DFT results

compound; space group; system; theory; volume per atom [Å³/atom]; experiment
Ba2AuAs; Fm-3m; -; HSE06; 31.9; -
Y6HfTiO2; P4/mmm; 1 + 1 superlattice; PBEsol; 21.2; -
PtMg3; Pm-3m; -; EAM (force field); 19.9; PtMg3 (P63/mmc): volume = 18.87 Å³/atom (diffraction)
Ti2Mn; I4/mmm; -; TPSS; 14.2; -
CdInSbSe; R3m; -; PET-OMat-S (machine-learned potential); 33.4; -
BaSrCd2Sb4; P4mm; (3+3) SL; r2SCAN; 31.3; -
Sc2ZnS; Cmcm; -; r2SCAN; 18.6; -
TaTiIr10; Pmmm; 1 + 1 superlattice; PBEsol; 14.3; -
ZrRhPdAg; Pmmm; -; PBEsol; 15.9; -
Rb2AlGaS4; Pm; (2+2) SL; PET-OMat-S (machine-learned potential); 33.3; -
Mo2FeCoIr4; Pmmm; (1+1) SL; optPBE-vdW; 13.9; -
HfZrFe7; C2/m; (2+2) SL; PBEsol; 13.1; -
SiSe2; I-42d; -; PET-MAD-S 1.6 (machine-learned potential); 26.1; SiSe2 (Ibam): volume = 28.25 Å³/atom (diffraction)
Mg2Zn2S2SeTe; Pm; (2+2) SL; HSE06; 24.4; -
Ti2Cu3; I4/mmm; -; MACE-MPA-0 (machine-learned potential); 14.1; volume = 13.77 Å³/atom (diffraction)
PrFeGe2; Cmcm; -; PBEsol; 17.9; -
Li2Au2SeS; C2/m; (2+2) SL; HSE06; 24.0; -
MnFeNi4Ga2; P4/mmm; -; r2SCAN; 11.8; -
YNi2SiGe; Pma2; (2+2) SL; r2SCAN; 15.2; -
nickel digermanide; Pnnm; -; HISS; 14.9; -
SrCaMg2Cu4; P4/mmm; (1+1) SL; PBEsol; 19.1; -
Ti2Ta2Ru2Co3Ni3; R3m; 2 + 2 superlattice; r2SCAN; 13.0; -
BaPt2Cu2Au; Cccm; -; HSE06; 19.1; -
TaZrInGa; P4mm; -; HSE06; 18.9; -